First-principles data

r²SCAN gives Zn₂InNO₂ (No. 36) an average volume per atom of 13.0 Å³ per atom. r²SCAN gives MgAlInS₄ (No. 16) an average volume per atom of 23.6 Å³ per atom. PBEsol predicts that cubic BaZrO₃ (+1% uniaxial strain along [001]) has an average volume per atom of 14.7 Å³ per atom. Experiment gives unstrained BaZrO3 (Pm-3m) a volume of 14.73 Å³/atom (diffraction). HSE06 gives HgZnCdSe₃ (No. 9) (+2% uniaxial strain along [010]) an average volume per atom of 27.2 Å³ per atom. r²SCAN gives Rh3PtAl4 (Pmmm) an average volume per atom of 13.5 Å³ per atom. r²SCAN gives MgSe (No. 160) (+2% uniaxial strain along [1-100]) an average volume per atom of 26.5 Å³ per atom. PET-OMat-S (machine-learned potential) gives TiIrAs (No. 189) an average volume per atom of 15.6 Å³ per atom. HISS gives Zr₃As₄ (No. 220) an average volume per atom of 19.1 Å³ per atom. PET-OMAD-S (machine-learned potential) predicts that TiWRu₆ (No. 123) has an average volume per atom of 13.8 Å³ per atom. HSE06 gives LaScPt₂Zn (No. 119) (+3% biaxial strain in the (001) plane) an average volume per atom of 21.6 Å³ per atom. LDA gives AgGa3P2Se2 (P-4m2) an average volume per atom of 21.5 Å³ per atom. r2SCAN+D3(BJ) predicts that ordered AuBr₀.₅I₀.₅ (No. 113) (+0.5% uniaxial strain along [110]) has an average volume per atom of 29.9 Å³ per atom. PET-MAD-S 1.6 (machine-learned potential) gives AlN (No. 216) an average volume per atom of 10.4 Å³ per atom. When AlN (P63mc) is measured, the volume is 10.43 Å³/atom (diffraction). HSE06 gives Nb3WO8 (Pm-3m) an average volume per atom of 10.0 Å³ per atom. PET-OMAD-S (machine-learned potential) predicts that NiCu₄ (No. 87) (+1.2% biaxial strain in the (001) plane) has an average volume per atom of 11.1 Å³ per atom. PET-OMat-S (machine-learned potential) gives ZnInAlS4 (I-4) (-3% biaxial strain in the (100) plane) an average volume per atom of 22.6 Å³ per atom. r²SCAN predicts that Cs₂Ag₂HfSe₃S (No. 1) has an average volume per atom of 31.6 Å³ per atom. PBEsol gives L21 NbFe₂Al an average volume per atom of 12.5 Å³ per atom. LDA predicts that C15b MgCu₄Sn has an average volume per atom of 13.6 Å³ per atom. PBEsol gives Cu₂Al₂SeS₃ (No. 5) an average volume per atom of 18.8 Å³ per atom. B3PW91 predicts that Na2YBiSe4 (P2/m) has an average volume per atom of 26.6 Å³ per atom. rigid-ion Morse (force field) gives ZrGeO₄ (No. 141) (-0.5% biaxial strain in the (001) plane) an average volume per atom of 11.7 Å³ per atom. Experiment gives unstrained ZrGeO4 (I41/a) a volume of 10.41 Å³/atom (diffraction). PET-OMAD-S (machine-learned potential) predicts that Au₅Cu₃ (No. 123) has an average volume per atom of 14.9 Å³ per atom. HSE06 predicts that Sc₄InAlN₆ (No. 38) has an average volume per atom of 11.1 Å³ per atom.